## S3SeTiZr (P3m1), under +5.4% shear between [1-100] and [0001]
HSE06 results
calculated Eg: 0.66 eV

## Au (Im-3m)
PBE results
atomic volume: 18.0 Å³/atom
lab value: Au (Fm-3m): volume 16.88 Å³/atom (293 K, diffraction)

## Ga5AlP6 (gallium aluminum phosphide) (Cm), (001) biaxial strain, ε = +2%
GLLB-SC results
calculated direct band gap: 2.196 eV

## ScGa3O6 (scandium gallium oxide) (R3), [11-20] axis strained uniaxially by +0.75%
MACE-MPA-0 (machine-learned potential) results
strain energy: 0.397 meV atom⁻¹
uniaxial tensile stress (negative in compression): 1.622 GPa

## hcp Fe (P63/mmc), (0001) biaxial strain, ε = +1.5%
MEAM (force field) results
strain energy: 4.385 meV atom⁻¹
average of the two in-plane principal stresses (tension taken as positive): 3.813 GPa

## ZrTiSi2 (zirconium titanium silicide) (Pmn21), (001) biaxial strain, ε = +0.5%
PBE results
d_max from Si to its first coordination shell: 2.954 Å
strain perpendicular to the (001) plane: -0.254 %

## Ge3SnSe2Te2 (Pmmm)
PET-MAD-S 1.6 (machine-learned potential) results
remark: without LO-TO splitting
top zone-centre optical mode: 158 cm⁻¹

## CsH2SbO4 (P21), on the lattice of CsH2PO4
HSE06@PBE results
calculated direct band gap: 4.639 eV

## MoTiC2 (molybdenum titanium carbide) (P3m1), using the MoSiC2 cell parameters
PBEsol results
avg. NN distance rNN: 1.934 Å
mean distance d_avg of the 4 nearest atoms from the Ti site: 1.948 Å

## Ce4MnFe3Si4 (cerium manganese iron silicide) (P-4m2)
PBEsol results
atomic volume: 17.6 Å³/atom

## SSeV, two-dimensional crystal, using the MoSSe cell parameters
HSE03 results
maximum site-projected spin moment: 1.222 Bohr magnetons

## SrSnHf2O6 (P4/mmm)
PBEsol results
E_f: -3.00 eV/atom

## HfS5SeSn2 (P3m1)
optB88-vdW results
average electron effective mass: 0.49 m_e

## stannite CdCu2GeSe4 (I-42m), -3.6% biaxial strain in (001), no Poisson relaxation
LDA results
strain energy: 31.07 meV atom⁻¹
average of the two in-plane principal stresses (tension taken as positive): -6.745 GPa

## intermetallic PtAu (P-6m2)
PBE results
atomic volume: 16.7 Å³/atom

## intermetallic AgZn (R-3m), using the CuZn cell parameters
PBEsol results
D(E) averaged from about 0.2 eV below to about 0.2 eV above EF: 0.238 states/eV per atom
Fermi velocity averaged over the Fermi surface: 12.63 10⁵ m/s